KAgV2Te2O12 (No. 8)
functional: r2SCAN+U
magnetic moment per atom: 0.00 μ_B/atom

ZnAl (No. 194)
functional: DFT (r2SCAN)
theoretical density: 5.04 g/cm^3
formation energy with respect to competing phases: 28 meV atom⁻¹
cohesive energy (E_coh): 2.50 eV/atom
DOS at the Fermi level: 0.33 per eV per atom

Ni3V2O8 (Cmce)
functional: r2SCAN+U
cell volume per atom: 10.7 Å³/atom
experimental value: volume = 10.70 Å³/atom (299 K, diffraction)

SnVO2 (R-3m)
functional: r2SCAN+DMFT at 600 K
remark: with mostly assumed scattering
electronic thermal conductivity κe in the paramagnetic state at 600 K from DMFT: 54.9 W/m·K

PdSnTe (No. 198)
functional: r2SCAN+rVV10
magnetic moment per atom: 0.00 μ_B/atom

NiZr(BO3)2 (R-3), temperature: 300
functional: Boltzmann equation in r2SCAN
remark: without scattering by spins
κl,avg (300 K, phonon BTE, r2SCAN): 9.06 W/m·K
r2SCAN BTE phonon thermal conductivity κph in the direction of poorest heat conduction at 300 K: 8.29 W/m·K
ratio of maximum to minimum directional lattice thermal conductivity at 300 K from the Boltzmann transport equation with the r2SCAN functional: 1.14

NaH (P63/mmc)
functional: DFT (r2SCAN)
magnetic moment per atom: 0.00 μ_B/atom

In2N (No. 164)
functional: hybrid DFT (HSE06)
theoretical E_gap: 0.00 eV

MgNiGeO4 (No. 74)
functional: r2SCAN+U+rVV10
shear modulus: 101 GPa
modulus of elasticity: 258 GPa

Mg2AgIn (No. 123)
functional: DFT (r2SCAN)
bulk elastic modulus: 54 GPa

Bi(IO3)(SO4) (No. 14)
functional: r2SCAN+rVV10
ΔHf: -1.13 eV/atom

Cs4BeSb2(0001) surface (No. 166)
functional: r2SCAN+rVV10
VBM depth below vacuum: 2.21 eV